DFT results

SrZrO$_3$ (strontium zirconate) in Cmcm, at 7.5 gigapascals
functional: DFT (PBEsol)
calculated band gap: 3.66 eV

Sr2PbO4 in P21/c
functional: DFT (PBEsol)
calculated band gap: 1.44 eV
experimental value: Sr2PbO4 (Pbam): optical gap = 1.75 eV (roughly, at room temperature, by diffuse reflectance, on a powder)

In2C3N6 in C2/m
functional: HSE12s
calculated band gap: 2.26 eV

HgNa2SSe3Sn in Cm
functional: PBEsol0
calculated band gap: 1.87 eV

Ti$_4$Ru$_6$Bi$_2$SbAs in Cm
functional: B3LYP
calculated band gap: 1.20 eV

Mn$_2$Ga$_3$ in P-3m1, treated as non-magnetic
functional: r2SCAN meta-GGA
calculated band gap: 0.00 eV

MnZn$_3$Te$_4$ in R3m, moments aligned in the same direction
functional: TPSSh
calculated band gap: 1.52 eV

TaTiSi$_4$ in P2/c
functional: HSE06 hybrid DFT
calculated band gap: 0.00 eV